We ran DD-r2SCANH on hexagonal LaCmCl₆ in P6̄ and found that its largest atomic spin magnetic moment is 6.590 μB.
When a slab cut parallel to the (0001) plane of Ba2 F6 Ni1 (approximately 9 Å thick, indexed in the ordered unit cell, with Pb on the outermost Ba sites) is calculated with GGA-PBEsol, the largest atomic spin magnetic moment is 1.657 μB.
We ran HSE on an O atom occupying a F lattice site (site 3 of 3) in monoclinic F8 Ge2 Sn1 in C2/m (1 in every 24 substituted) (remark: doubtful: differences from other cells or methods may come from unequal k-meshes, smearings or other settings) and found that its largest atomic spin magnetic moment is 0.188 μB.
When a Cl atom occupying an O lattice site (6-fold site) in tetragonal Ba2 Lu2 O5 in P4/mmm (1 in every 20 substituted) is calculated with HSE, the largest atomic spin magnetic moment is 0.040 μB.
When a slab cut parallel to the (110) plane of Mg2 Mn1 S6 Sc2 (approximately 10 Å thick, indexed in the ordered unit cell, with Te on the outermost S sites) is calculated with BLYP, the largest atomic spin magnetic moment is 4.349 μB.
When rhombohedral Fe1 Li1 O6 Pb2 in R3 is calculated with HSE (remark: doubtful: the run may have ended in a false, metastable or unconverged electronic or spin state), the largest atomic spin magnetic moment is 1.041 μB.
Measurements on MnWO4 (P2/c) find an ordered moment of 4.5 μB (wolframite, monoclinic P2/c, for Mn, 9 K, neutron diffraction). We ran GGA-PBEsol on MnWO4 in P2/c and found that its largest atomic spin magnetic moment is 4.308 μB.
We ran HSE12s on the (110) face of zircon-type neodymium chromate(V) (5.1 Å slab) and found that its largest atomic spin magnetic moment is 2.851 μB.
When Rb2CdNiF6 in Fm-3m is calculated with DFT-LDA (remark: not the ground state), the largest atomic spin magnetic moment is 1.646 μB.
We ran HSE on the (0001) rhombohedral Co3 Mn1 surface in R3̄m (15.8 Å slab) (remark: doubtful: the result may owe much to the strain of another method's geometry) and found that its largest atomic spin magnetic moment is 3.887 μB.
We ran HSE03 on NiAl2O4 in I41/amd and found that its largest atomic spin magnetic moment is 1.748 μB.
We ran r²SCAN on a neutral F interstitial in BaOsFeO6 in P312 (27-atom cell) (remark: doubtful) and found that its largest atomic spin magnetic moment is 2.895 μB.
When rhombohedral Br1 Eu2 P1 in R3̄m is calculated with HSE, the largest atomic spin magnetic moment is 6.909 μB.
When a Cu atom occupying a Co lattice site in hexagonal Co1 F3 Fr1 in P6₃/mmc (1 in every 6 substituted) is calculated with r2SCAN+rVV10 (remark: doubtful: the run may have ended in a false, metastable or unconverged electronic or spin state), the largest atomic spin magnetic moment is 2.765 μB.
When a Br atom occupying an O lattice site (2-fold site) in palmierite-type Ba₃Nb₂O₈ (1 in every 16 substituted) is calculated with r²SCAN (remark: doubtful), the largest atomic spin magnetic moment is 0.410 μB.
When NaHf2VF11 in C2/m is calculated with r2SCAN+D3(BJ), the largest atomic spin magnetic moment is 2.426 μB.
When the (112̄0) rhombohedral F6 Ni1 Pd1 surface in R3̄ (9.8 Å slab) is calculated with r2SCAN+rVV10, the largest atomic spin magnetic moment is 1.698 μB.
We ran r²SCAN on the (100) surface of FeGe2 in I4/mcm (5.8 Å film) and found that its largest atomic spin magnetic moment is 2.426 μB.
Experimentally, CoSb2O6 (P42/mnm) has an ordered moment of 3.3 μB (powder, for Co, neutron diffraction). When trigonal cobalt antimonate (CoSb₂O₆) in P3̄1m is calculated with r²SCAN (remark: not the ground state), the largest atomic spin magnetic moment is 2.739 μB.
We ran HSE on the (001) γ-manganese dioxide surface in C2/m (15.0 Å slab) (remark: not the ground state) and found that its largest atomic spin magnetic moment is 2.769 μB.
We ran HSE06+D3 on an atomically thin sheet of monoclinic Pt3 S4 Se4 V1 in Pm (1-layer-thick film) and found that its largest atomic spin magnetic moment is 1.267 μB.
We ran HISS on an atomically thin sheet of monoclinic Cl2 Co2 O3 Te1 in P2₁/m (2-layer slab) and found that its largest atomic spin magnetic moment is 2.685 μB.
Experimentally, Gd2Cl3 (phase not stated) has an ordered moment of 5.5 μB (single crystal, for Gd, Gd1 site (octahedra bases), not saturated at 14.5 K, neutron diffraction). We ran MGGAC on monoclinic gadolinium sesquichloride (Gd₂Cl₃) in C2/m and found that its largest atomic spin magnetic moment is 6.826 μB.
We ran HSE06+D3(BJ) on trigonal ordered VSe₀.₂₅S₁.₇₅ in P3m1 and found that its largest atomic spin magnetic moment is 1.222 μB.